[PET-OMat-S (machine-learned potential)] face-centered cubic titanium: atomic volume = 17.2 Å³/atom; vs observed: Ti (P63/mmc): volume 17.64 Å³/atom (diffraction)